First-principles data

## BiSbSe2Te in P21/m, at p = 3 GPa
rVV10 results
remark: without LO-TO splitting
highest Γ-point phonon frequency: 178 1/cm
expt.: BiSbSe2Te (alloy, R-3m) at ambient pressure: highest zone-centre phonon = 186.6 cm⁻¹ (5 K, Raman)

## Ta5Pt in Cmmm
DFT-PBEsol results
remark: without LO-TO splitting
highest Γ-point phonon frequency: 188 1/cm

## NiAs-type ScTe, ε_[1-100] = +1%, uniaxial
DFT (r2SCAN) results
remark: without LO-TO splitting
highest Γ-point phonon frequency: 210 1/cm

## SrS2 in Immm
DFT-PBEsol results
remark: without LO-TO splitting
highest Γ-point phonon frequency: 466 1/cm
expt.: SrS2 (C2/c): highest zone-centre phonon = 474 cm⁻¹ (nanostructure, Raman)

## HfSeH2 in R-3m, -3% biaxial strain parallel to (0001)
HSE06+D3 results
remark: without LO-TO splitting
highest Γ-point phonon frequency: 1555 1/cm

## Rh3Cu6InSn2 in C2/m, applied [010]–[100] shear of +3%
DFT (r2SCAN) results
remark: without LO-TO splitting
highest Γ-point phonon frequency: 235 1/cm

## VWIr2 in Cmmm
DFT-PBEsol results
remark: without LO-TO splitting
highest Γ-point phonon frequency: 250 1/cm

## wurtzite SiGe in P63mc
hybrid DFT (HSE06) results
remark: without LO-TO splitting
highest Γ-point phonon frequency: 420 1/cm
expt.: Si0.5Ge0.5 (diamond-type random alloy, Fd-3m): highest zone-centre phonon = 490 cm⁻¹ (film, 300 K, Raman scattering)